Simulation summary

With DFT (PBE), we obtain for Si7C in P3m1, No. 156 (+1.6% uniaxial deformation along [11-20], cell otherwise fixed) a calculated bandgap of 0.00 eV.

Calculations on GeZrO4 in P-4m2 with MACE-MPA-0 (machine-learned potential) yield a lowest optical phonon frequency at Γ (imaginary shown as negative) of -69.00 cm^-1.

With DFT-LDA, we obtain for VWGe2Si2 in P4/mmm (+1% biaxial strain in the (001) plane) a calculated bandgap of 0.00 eV.

Calculations on Na3ScI6 in Fm-3m (at 1.5 GPa) with DFT (PBEsol) yield a volume of 37.1 Å³ per atom.

With DFT (PBEsol), we obtain for NbRu2IrO8 in Imm2 (at 2.5 GPa) a volume of 10.7 Å³ per atom.

Calculations on TeSe11 in C2, No. 5 ((001) plane strained biaxially by +2.4%, remaining dimensions unchanged) with PBE+D3(BJ) yield a calculated E_g (direct) of 0.511 eV.

Calculations on Zn2SSe in P3m1, No. 156 (biaxially strained by -4.5% in the (0001) plane) with DFT (PBE) yield a cell parameter a of 3.771 angstrom, a c lattice constant of 6.658 angstrom, a crystal density of 4.898 g cm⁻³, a mean nearest-neighbour distance of 2.351 angstrom, a distance from zinc to the closest atom in its first coordination shell of 2.332 angstrom and a maximum first-shell bond length around zinc of 2.466 angstrom.

With EAM (force field), we obtain for PtCu2Co2 in R3m, No. 160 a Voigt–Reuss–Hill shear modulus of 50.28 GPa, an E_Hill of 135.8 GPa, an elastic stiffness c11 of 239.5 GPa, an elastic stiffness c12 of 120.6 GPa, an elastic stiffness c13 of 95.14 GPa and an elastic stiffness c33 of 257.9 GPa.

Calculations on SrSnO2 in P21/m (+0.75% shear strain between [001] and [010]) with DFT (PBE) yield an effective mass of electrons of 0.97 m₀.

With PET-MAD-S 1.6 (machine-learned potential), we obtain for Al2Ag3In3 in P-6m2, No. 187 a volume of 20.2 Å³ per atom.

With DFT (PBEsol), we obtain for Pt2Pd2GeSi3 in Pm, No. 6 (uniaxial strain ε = -2.4% along [100]) a volume of 14.9 Å³ per atom.

Calculations on wurtzite CdSe in P63mc, No. 186 with DFT (PBE) yield a volume of 29.9 Å³ per atom. As measured, CdSe (P63mc) has a volume of 28.05 Å³/atom (diffraction).